DFT results

PBEsol gives a neutral Sc-on-Y antisite in In1 N4 Sc2 Y1 [I-4m2] (32-atom cell) an average outward displacement of the defect's nearest neighbors of -0.063 Å and a maximum host-atom displacement Δr<sub>max</sub> of 0.076 Å. PBEsol gives a neutral Si monovacancy (next to 1 Nb, 5 Pt and 2 Si) in Nb1 Pt2 Si3 [Pmc2<sub>1</sub>] (24-atom cell, from the pure elements) a defect formation energy of 3.11 eV. optB88-vdW predicts that a sheet of PtS2 [P-3m1] (1 layer) has a directionally averaged hole effective mass (harmonic mean) of 1.842 m0. PBEsol gives a neutral Hf monovacancy in C1 Hf1 N3 Zr3 [R3m] (32-atom cell) an average DOS within approximately ±0.4 eV of the Fermi level of 0.234 states/eV per atom. PBEsol gives karrooite (MgTi2O5) [Cmcm] an average volume per atom of 11.3 Å³/atom. When MgTi2O5 (Cmcm) is measured, the volume is 11.37 Å³/atom (diffraction). r²SCAN predicts that Zn substituting for Cu (6-fold site) in LuCu5 [F-43m] (1 in 20) has a cell length a of 6.920 Å, an avg. dopant–NN distance (6 neighbors) of 2.454 Å and a relative change in mean atomic volume of 0.691 %. PBE predicts that the (101) surface of tetragonal LaOCl [P4/nmm] (14.2 Å film) has a VBM depth below vacuum of 6.50 eV. HSE06 predicts that tetragonal BaTiO<sub>3</sub> [P4mm] has a calculated electronic band gap of 3.29 eV. When it is measured, the band gap is 3.3 eV (perovskite, approximate).